r²SCAN+U run on V₈Si₃O₁₆ (P-4m2, #115) finished: maximum altermagnetic spin splitting = 0.27 eV, average AM spin splitting = 0.044 eV, energy gain of the most stable altermagnetic configuration over the lowest non-altermagnetic one = 2.2 meV per magnetic atom
r2SCAN run on Sn₃InLi₂Cs₃ (Pnma, #62), (001) surface plane (remark: perhaps lowered by a distortion) finished: surface energy σ = 0.18 J/m^2
G₀W₀@HSE06 run on In₃As₅O₁₂ (I-43m, #217), start: HSE06 finished: min. Eg^dir (G0W0, HSE06 start) = 4.77 eV, difference between the lowest direct and fundamental band gaps (E_dir − Eg) from G₀W₀ on top of HSE06 = 0.00 eV
r2SCAN run on Fe₅B₂P (I4/mcm, #140), (213) surface plane finished: surface energy σ = 2.15 J/m^2
r2SCAN run on Mn₂BaP₂ (I4/mmm, #139) finished: volume per atom = 21.3 Å³/atom; vs observed: volume 21.29 Å³/atom (diffraction)
r2SCAN run on CaSeO₄ (calcium selenate) (C2/c, #15) finished: volume per atom = 11.0 Å³/atom
r2SCAN run on CuW (P2/m, #10) finished: density = 14.90 g/cm³, energy relative to competing phases = 59 meV atom⁻¹, cohesive energy = 5.87 eV per atom, Fermi-level density of states = 0.35 per eV per atom
r²SCAN+U run on ZnCuO₂ (Cmmm, #65) finished: volume per atom = 9.7 Å³/atom
r2SCAN run on GaBiO₄ (I4₁md, #109) finished: magnetic moment = 0.00 μB/atom
PBEsol+DMFT at 600 K with a fixed double counting, paramagnetic run on Fe₂Ba₃B₄C₄AsP (Aea2, #41), double counting: fixed, bands: pbesol, kelvin: 600 finished: DMFT bandgap Eg in the PM phase = 0.0 eV, DFT+DMFT mass enhancement factor = 2.18, DMFT Sommerfeld coefficient Cel/T per formula unit = 21.5 mJ/(mol K²), largest long-time local moment (z component, paramagnetic DMFT) = 0.94 μB, maximum DMFT instantaneous local moment √⟨m_z²⟩ = 2.04 μB
r²SCAN+rVV10 run on GaCrGeS5 (P1) (remark: the magnetic order is undecided) finished: site magnetic moment (max.) = 2.78 μB, volume magnetization μ0M = 0.21 T, E(lowest non-FM order) − E(FM) = 0.0 meV per magnetic atom
r2SCAN run on HfGd₂O₅ (Cmcm, #63) finished: density = 7.42 g/cm³, energy relative to competing phases = 55 meV atom⁻¹, cohesive energy = 7.30 eV per atom
r2SCAN run on BeTh₂Si (Amm2, #38) (remark: the magnetic order is undecided) finished: magnetic moment = 0.09 μB/atom
r2SCAN run on CoTaB₂ (Pnma, #62) finished: formation energy = -0.61 eV per atom
optB86b-vdW run on CuTe₂Cl (P2₁/c, #14) finished: formation energy = -0.32 eV per atom
r2SCAN run on Cu₂BaS₂ (I4₁/amd, #141), (105) surface plane finished: surface energy σ = 0.44 J/m^2
r2SCAN run on Mn₃NbTa₂ (P-3m1, #164), (11-20) surface plane, ISPIN = 1 finished: E_vac − EF = 4.67 eV
r2SCAN run on Co8AlSi4 (R-3m) finished: magnetic moment = 0.68 μB/atom
r²SCAN+rVV10 run on PdGeAs₂ (Pmc2₁, #26) finished: formation energy = -0.25 eV per atom
r²SCAN+U run on VCrMnO₆ (Pc, #7) finished: volume per atom = 9.7 Å³/atom
r2SCAN run on IrOsTa (Ama2, #40) finished: formation energy = -0.28 eV per atom
r2SCAN run on Co₃V₅Y (Pmmm, #47) finished: site magnetic moment (max.) = 1.70 μB, volume magnetization μ0M = 0.09 T, magnitude of the spin polarization at the Fermi level = 2 %, E(lowest non-FM order) − E(FM) = -30 meV per magnetic atom
r²SCAN+rVV10 run on Sn₃Zn₃P₄ (I-4m2, #119) finished: formation energy = -0.16 eV per atom
r²SCAN+rVV10 run on AgInSe2 (R-3m), (10-14) surface finished: surface energy σ = 0.42 J/m^2
r²SCAN+rVV10 run on VGa₂CoTe₆ (Pc, #7) finished: volume per atom = 26.8 Å³/atom
r2SCAN run on YBaGe₂ (Cmcm, #63) (remark: the magnetic order is undecided) finished: magnetic moment = 0.08 μB/atom
RPBE against the same mixture relaxed again run on Al₆CuOs₃ (P4/mmm, #123), compare: mixture finished: E_RPBE(compound) − E_RPBE(competing-phase mixture) = 23 meV atom⁻¹
r2SCAN run on Mn₄ScC₃ (P4/mmm, #123) finished: density = 6.05 g/cm³, energy relative to competing phases = 252 meV atom⁻¹, cohesive energy = 4.96 eV per atom, Fermi-level density of states = 0.39 per eV per atom
r²SCAN+rVV10 run on TaAgSb₂S₆ (P2₁/c, #14) finished: calculated band-gap energy = 0.00 eV
r2SCAN run on GaPt₃Ru₃ (P6₃/m, #176) finished: density = 15.84 g/cm³, energy relative to competing phases = 44 meV atom⁻¹, cohesive energy = 5.77 eV per atom, Fermi-level density of states = 0.53 per eV per atom
r²SCAN+rVV10 run on Ag2Ta2Se5 (P21/m) (remark: the magnetic order is undecided) finished: site magnetic moment (max.) = 0.24 μB, volume magnetization μ0M = 0.03 T, magnitude of the spin polarization at the Fermi level = 4 %, E(lowest non-FM order) − E(FM) = 0.0 meV per magnetic atom
r²SCAN+U run on Ac2FeAlO6 (P4/mbm) finished: first-stage gravimetric O₂ release capacity = 3.8 %